{"formula": "TlReO4", "sg": "I41/amd", "xc": "DFT-r2SCAN", "computed smallest direct gap [eV]": 4.13}
{"formula": "RbCoO2", "sg": "I-42d", "xc": "DFT-HSE06", "computed smallest direct gap [eV]": 2.78}
{"formula": "Mg2NCl", "sg": "R3m", "xc": "DFT-HSE06", "computed smallest direct gap [eV]": 3.20}
{"formula": "HgAsO3", "sg": "P-31m", "xc": "r2SCAN+rVV10", "computed smallest direct gap [eV]": 2.15}
{"formula": "tetragonal CsN3", "sg": "I4/mcm", "xc": "DFT-HSE06", "computed smallest direct gap [eV]": 5.49}
{"formula": "Cs2AgI", "sg": "Fm-3m", "xc": "DFT-HSE06", "computed smallest direct gap [eV]": 2.57}
{"formula": "Cs2CdBr4", "sg": "Ama2", "xc": "DFT-PBE", "computed smallest direct gap [eV]": 3.54}
{"formula": "KAl2PS6", "sg": "I422", "xc": "DFT-r2SCAN", "computed smallest direct gap [eV]": 3.28}
{"formula": "Rb2PbO3", "sg": "Cmc21", "xc": "DFT-HSE06", "computed smallest direct gap [eV]": 2.75}
{"formula": "BeIBr", "sg": "Cmc21", "xc": "HSE06+D3", "computed smallest direct gap [eV]": 5.58, "mass density [g cm⁻³]": 4.36, "signed distance to the hull of all other phases (positive above) [meV per atom]": 0}
{"formula": "NaCuS", "sg": "Cmcm", "xc": "DFT-HSE06", "computed smallest direct gap [eV]": 3.31}
{"formula": "FePSe3", "sg": "R-3", "xc": "r2SCAN+rVV10", "computed smallest direct gap [eV]": 0.73, "measured": "optical gap 1.3 eV (at an unstated temperature, on a bulk crystal)"}